Computed values

formula & space group & case & method & remark & formation energy from the elements [eV atom⁻¹] & lab value \\
\hline
PbLi2GeS4 & No. 121 & - & DFT (PBE) & - & -0.82 & - \\
Cs2SnP2Se6 & P21/c & - & revPBE & it relaxed far from the starting structure & -0.61 & - \\
zirconium(IV) chloride & No. 13 & on the r2SCAN+rVV10 structure & RPA & from hcp Zr & -1.99 & formation enthalpy = -980.5 kJ/mol (single crystal, 298 K) \\
Zr5Pb3 & P63/mcm & - & r2SCAN+D4 & - & -0.38 & formation enthalpy = -404 kJ/mol (give or take 0.032, by direct synthesis calorimetry) \\
InBa2SbSe5 & No. 36 & - & HSE06, corrected for spin-orbit coupling & - & -1.32 & - \\
silver tantalate & No. 161 & - & HSE06 hybrid DFT & - & -2.09 & - \\
CdI2-type cobalt diiodide & - & - & HSEsol & - & -0.54 & formation enthalpy = -88.7 kJ/mol (298 K) \\
dimolybdenum trisulfide & No. 11 & - & DFT (PBE) & - & -0.71 & formation enthalpy = -102 kcal/mol (298 K) \\